Calculations on C3H3BrN2O3 (#11) (-1% isotropic strain within the (001) plane) with HSE06+D3 yield a cell volume per atom of 12 Å³/atom.

With HSE06, we obtain for YPd4Cu2Si (#166) a cell volume per atom of 15 Å³/atom.

Calculations on Ca3Hg (Cmcm) with MACE-MPA-0 (machine-learned potential) yield a cell volume per atom of 35 Å³/atom.

Calculations on RuO4 (#15) with PET-MAD-S 1.6+D3(BJ) (machine-learned potential) yield a cell volume per atom of 15 Å³/atom.

Calculations on D019 Mn3Ga (#194) (at 4 GPa) with r2SCAN (remark: not the ground state) yield a cell volume per atom of 14 Å³/atom.

With HSE06, we obtain for Sr2STe (P4/nmm) a cell volume per atom of 37 Å³/atom.

Calculations on GaNi2Al (#225) with PET-OMat-S (machine-learned potential) yield a cell volume per atom of 12 Å³/atom.

Calculations on SnCdSSe (#10) with PBEsol yield a cell volume per atom of 23 Å³/atom.

With PBEsol, we obtain for MgLaAgSn2 (#119) a cell volume per atom of 25 Å³/atom.

Calculations on Al3PtCu (#160) (at 2.5 GPa) with r2SCAN yield a cell volume per atom of 14 Å³/atom.

With PBEsol, we obtain for Sc2TlSe (#160) a cell volume per atom of 22 Å³/atom.

With PET-MAD-S 1.6 (machine-learned potential), we obtain for ScPd6Pb2 (#189) a cell volume per atom of 18 Å³/atom.

With PBEsol, we obtain for SrCaPd2Cd4Si2 (#5) a cell volume per atom of 21 Å³/atom.

Calculations on Ag4CuAl5 (#123) with r2SCAN yield a cell volume per atom of 16 Å³/atom.

Calculations on Pb2Zn2STe3 (#160) with PBEsol yield a cell volume per atom of 32 Å³/atom.

Calculations on Cu3SiTe4 (#121) with PBEsol yield a cell volume per atom of 25 Å³/atom.

With MACE-MPA-0 (machine-learned potential), we obtain for Sr2IrBiO6 (#2) (remark: not the ground state) a cell volume per atom of 15 Å³/atom.

Calculations on Y2CoMnCSi2 (Cm) (-1% uniaxial strain along [001]) with PBEsol yield a cell volume per atom of 15 Å³/atom.

With r2SCAN, we obtain for AuGe4 (#68) (-1.2% isotropic strain within the (010) plane) a cell volume per atom of 19 Å³/atom.

With OFR2, we obtain for Cu4FeAl5 (#123) a cell volume per atom of 12 Å³/atom.

With r2SCAN, we obtain for MnPd3PtNi3 (#115) (remark: doubtful) a cell volume per atom of 13 Å³/atom.

Calculations on HfZrSbAs (#156) with mBEEF yield a cell volume per atom of 21 Å³/atom.

Calculations on Sn6S2SeTe3 (Pmmm) with PET-OMAD-S (machine-learned potential) yield a cell volume per atom of 28 Å³/atom.

Calculations on V7Ru (#139) with MACE-MPA-0 (machine-learned potential) yield a cell volume per atom of 13 Å³/atom.

Calculations on AgCN (R3m) (+1% biaxial strain in the (11-20) plane) with r2SCAN+D3(BJ) (remark: doubtful: it relaxed to a cell whose proportions differ from the given one's by over 8%) yield a cell volume per atom of 17 Å³/atom.

With HSE06, we obtain for RbNa2MnO4 (#82) a cell volume per atom of 17 Å³/atom.

With EAM (force field), we obtain for TaAu2Cu (#123) (remark: doubtful: it relaxed to a cell whose proportions differ from the given one's by over 8%) a cell volume per atom of 16 Å³/atom.

Calculations on VCrB2 (#12) with PBEsol yield a cell volume per atom of 8 Å³/atom.

With PET-MAD-S 1.6 (machine-learned potential), we obtain for pyrite-type PtN2 (-1.5% isotropic strain within the (111) plane) a cell volume per atom of 9 Å³/atom.

With PBEsol, we obtain for Ti2IrAl3 (#65) a cell volume per atom of 15 Å³/atom.

With PET-OMat-S (machine-learned potential), we obtain for Co2IrSi2 (#156) a cell volume per atom of 14 Å³/atom.

With HSE06+D3(BJ), we obtain for octafluoronaphthalene (C10F8) (+1.6% strain applied along the [010] axis) a cell volume per atom of 13 Å³/atom. Measurements on unstrained C10F8 (P21/c) find a volume of 11.76 Å³/atom (100 K, diffraction).